Calculated properties

ScPtPd2 (P4/mmm), at 5 GPa
functional: GGA-PBEsol
average volume per atom: 15.0 Å^3/atom

Nb3In (Pm-3n), at 6 GPa
functional: HISS
average volume per atom: 17.8 Å^3/atom
experiment: Nb3In (Pm-3n) at ambient pressure: volume = 18.64 Å³/atom (diffraction)

In5As3O3 (Pmm2)
functional: SOGGA
average volume per atom: 25.1 Å^3/atom

rhombohedral Au4CaSb2 (R-3m, #166)
functional: HSE
average volume per atom: 22.5 Å^3/atom

cubic PbCo2Fe (Fm-3m, #225)
functional: PET-OMat-S (machine-learned potential)
average volume per atom: 14.2 Å^3/atom

Co4Si (I4/m), -0.5% uniaxial strain along [001]
functional: HSE
average volume per atom: 11.4 Å^3/atom

orthorhombic AlZn2LiLa (Imm2, #44)
functional: PET-OMat-S (machine-learned potential)
average volume per atom: 20.5 Å^3/atom

tetragonal ZnAuPd (I4mm, #107), +1.5% biaxial strain in the (001) plane
functional: HSE12s
average volume per atom: 15.5 Å^3/atom